Simulation summary

Formula & Symmetry & Case & Functional & Remark & Result & measured \\
\hline
tetragonal BaTiO3 & P4mm & -0.8% uniaxial strain along [001] & GW (G₀W₀@PBE) & - & computed bandgap 3.31 eV & BaTiO3 (P4mm): band gap = 3.3 eV (n-type) \\
Dy2IrNi & Fm-3m & - & DFT-r2SCAN & - & D(E) averaged from about 0.2 eV below to about 0.2 eV above EF 3.555 states/eV per atom; mean magnitude of the group velocity on the Fermi surface 0.998 10⁵ m/s; spin polarisation near the Fermi level -86.54 %; maximum site-projected spin moment 4.767 μB & - \\
monoclinic Cl8 Sc1 Ta1 & P2 & sheared by +6.75% between the [010] and [100] axes & GLLB-SC & doubtful & harmonic mean of the directional hole effective masses 2.283 m_0 & - \\
Mg4InNbO8 & I-4 & - & SevenNet-l3i5 (machine-learned potential) & - & bulk modulus K 81 GPa & - \\
Cd5S2Se2Te & I-4m2 & - & WC & - & computed direct gap Eg,dir 0.333 eV & - \\
trigonal Mo1 S1 Se1 Te2 Zr1 & P3m1 & - & PBEsol+SOC & - & D(E) averaged from about 0.2 eV below to about 0.2 eV above EF 0.513 states/eV per atom & - \\
trigonal B1 N2 Sb1 & P-3m1 & +4.5% [0001] uniaxial strain & DFT (LDA) & - & computed direct gap Eg,dir 2.206 eV & - \\
cubic boron arsenide & - & sheared by +3.38% between the [001] and [110] axes & DFT-PBE & without LO-TO splitting & top zone-centre optical mode 696 1/cm & unstrained BAs (zinc blende, F-43m): highest zone-centre phonon = 698 cm⁻¹ (single crystal, 294 K, Raman spectroscopy) \\